Compound & Space group & Case & Method & Mean atomic volume [A^3/atom] & measured \\
\hline
InCuO & Aem2, orthorhombic & -2% uniaxial strain along [100] & PBE & 17.8 & - \\
chalcopyrite copper indium diselenide & I-42d, tetragonal & +2.4% uniaxial strain along [110] & PET-OMat-S (machine-learned potential) & 25.6 & unstrained CuInSe2 (I-42d): volume 24.26 Å³/atom (diffraction) \\
zinc selenide & P6_3/mmc, hexagonal & - & r²SCAN+rVV10 & 18.8 & ZnSe (F-43m): volume 22.55 Å³/atom (diffraction) \\
Ta5NbN6 & R3 & at 6 GPa & PBEsol & 12.5 & - \\
TiNiGeSi & Pm & - & PBE & 14.6 & - \\
HfGeSi2O8 & C2 & - & PBEsol & 17.2 & - \\
SiGe3 & P-6m2 & - & PBE & 23.0 & - \\
TaSbO5 & I4mm, tetragonal & at 8 GPa & r²SCAN+rVV10 & 17.3 & - \\